Simulation summary

We ran GFN1-xTB (tight binding) on Si7Sn (P3m1, trigonal) and found that its volume is 23.0 Å³/atom. We ran MACE-MPA-0 (machine-learned potential) on C2HfSiTa2 (P-3m1, trigonal) (at 5 GPa) and found that its volume is 13.3 Å³/atom. We ran DFT-PBE on Fe3Mn (Pm-3m, cubic) (remark: doubtful) and found that its volume is 10.5 Å³/atom. We ran DFT-PBEsol on HfN4TiZr2 (Pmm2, orthorhombic) and found that its volume is 11.1 Å³/atom. When Cd2MgO4Zn (P3m1, trigonal) (-4.5% biaxial strain in the (0001) plane) is calculated with MACE-MPA-0+D3(BJ) (machine-learned potential), the energy relative to the unstrained cell is 26.62 meV/atom and the mean in-plane stress, positive in tension is -7.159 GPa. When a 2D slab of MoSe3TeW is calculated with DFT-r2SCAN, the hole mass (harmonic mean over directions) is 0.558 m_e. When tetragonal barium titanate (+0.5% biaxial strain in the (001) plane) is calculated with rigid-ion Morse (force field) (remark: doubtful), the volume is 12.9 Å³/atom. When unstrained BaTiO3 (P4mm) is measured, the volume is 12.85 Å³/atom (diffraction). When HfO8Zr3 (Pm-3m, cubic) is calculated with DFT-r2SCAN, the volume is 10.9 Å³/atom. We ran DFT-r2SCAN on HgSe2Zn (P3m1, trigonal) (+1% biaxial strain in the (0001) plane, other dimensions held) and found that its mean distance to the nearest neighbour is 2.536 Å, its shortest distance from Zn to its first shell of neighbours is 2.447 Å and its longest distance from Zn to its first shell of neighbours is 2.543 Å. We ran DFT-r2SCAN on potassium iodide (Fm-3m, cubic) and found that its lattice constant a is 7.095 Å, its density is 3.087 g/cm³, its mean distance to the nearest neighbour is 3.547 Å, its shortest distance from K to its first shell of neighbours is 3.547 Å and its longest distance from K to its first shell of neighbours is 3.547 Å. In experiments on KI (Fm-3m), a = 7.05 Å (298 K) and the density is 3.13 g/cm³ (theoretical density). When defect chalcopyrite cadmium gallium selenide (-1% biaxial strain in the (110) plane) is calculated with DFT-r2SCAN, the volume is 25.8 Å³/atom. Experimentally, unstrained CdGa2Se4 (I-4) has a volume of 25.28 Å³/atom (diffraction). We ran PET-OMat-S (machine-learned potential) on rock-salt hafnium nitride (Fm-3m, cubic) (-1.6% biaxial strain in the (001) plane) and found that its lowest optical phonon at the zone centre (negative if imaginary) is 457.8 cm⁻¹. When a 2D slab of Ga3NP2 is calculated with DFT-PBE, the hole mass (harmonic mean over directions) is 0.712 m_e. We ran DFT-PBE on Cr9Ge4Pr (I4/mcm, tetragonal) and found that its lattice constant a is 8.170 Å and its lattice constant c is 12.01 Å. We ran DFT-PBEsol on O6Ti3V (Pm, monoclinic) (-1% uniaxial strain along [010]) and found that its lattice constant a is 4.870 Å, its lattice constant b is 2.874 Å, its lattice constant c is 7.656 Å, its density is 4.652 g/cm³, its mean distance to the nearest neighbour is 1.972 Å and its shortest distance from O to its first shell of neighbours is 1.916 Å. When Ba2HfO6Pb (P4/mmm, tetragonal) is calculated with r²SCAN+rVV10 (remark: doubtful), the mean electron effective mass is 0.32 m_e. We ran DFT-r2SCAN on YInAl2O6 (P-3m1) (on the lattice of ScInAl2O6) and found that its hole mass (harmonic mean over directions) is 1.632 m_e. When MgO6Sn5 (P4mm, tetragonal) (+1.5% biaxial strain in the (001) plane) is calculated with rev-vdW-DF2, the strain normal to the (001) plane is -1.651 %. We ran optB88-vdW on Lu2Si2O7 (C2/m) (+1% biaxial strain in the (001) plane) (remark: doubtful) and found that its hole mass (harmonic mean over directions) is 2.539 m_e. When HZO (Pc, monoclinic) (+2.25% biaxial strain in the (010) plane) is calculated with DFT-PBE, the hole mass (harmonic mean over directions) is 1.843 m_e, the energy relative to the unstrained cell is 15.04 meV/atom and the mean in-plane stress, positive in tension is 9.520 GPa. We ran DFT-PBEsol on AlGaIn2Se6 (P-6m2, hexagonal) (remark: doubtful) and found that its elastic constant C44 is 29.49 GPa, its Poisson's ratio (Hill average) is 0.364, its longitudinal speed of sound in a polycrystal is 4.073 km/s, its transverse speed of sound in a polycrystal is 1.883 km/s and its elastic Debye temperature is 217.9 K. When MgO3Zn2 (Cm, monoclinic) (+3.6% biaxial strain in the (100) plane, other dimensions held) is calculated with MACE-MPA-0 (machine-learned potential), the energy relative to the unstrained cell is 25.27 meV/atom and the mean in-plane stress, positive in tension is 8.314 GPa. We ran optB88-vdW on Ni5Pt (P2/m, monoclinic) (+2.25% uniaxial strain along [010], other dimensions held) and found that its net magnetic moment is 0.60 μB/atom. We ran DFT-PBE on Br6Cs2PbZn (P4/mmm, tetragonal) and found that its mean electron effective mass is 0.35 m_e. When CsF6RbSn (P-3m1, trigonal) (P-3m1 order with 100% unlike pairs) is calculated with SevenNet-l3i5+D3(BJ) (machine-learned potential), the shear modulus (Hill average) is 11.49 GPa, the Young's modulus (Hill average) is 29.79 GPa, the highest zone-centre vibration of the computed cell is 534.2 cm⁻¹ and the energy relative to the P3m1 order is -0.112 meV/atom. We ran WC on titanium monoboride (Pnma, orthorhombic) (+6.75% shear strain between [001] and [010]) and found that its density of states within about 0.2 eV of the Fermi level is 0.518 states/eV per atom. When Ag2I3 (R-3c, rhombohedral) (at 1.5 GPa) is calculated with DFT-PBEsol, the volume is 29.3 Å³/atom. When MgAl2SiO6 (P-3m1) (+3% biaxial strain in the (0001) plane, other dimensions held) is calculated with PBEsol+D3(BJ), the mean electron effective mass is 0.42 m_e. When HfNbO8Ti2 (Pmmm, orthorhombic) is calculated with MACE-MPA-0 (machine-learned potential), the formation energy is -3.14 eV/atom. When CuAlNF (P3m1) is calculated with BLYP, the formation energy is -1.48 eV/atom. We ran DFT-PBEsol on Al4AsNP2 (R3m, rhombohedral) and found that its volume is 18.3 Å³/atom. We ran DFT-PBE on Cd2SeTe (R3m, rhombohedral) (+2% biaxial strain in the (0001) plane) (remark: without LO-TO splitting) and found that its highest zone-center phonon frequency is 161 cm-1.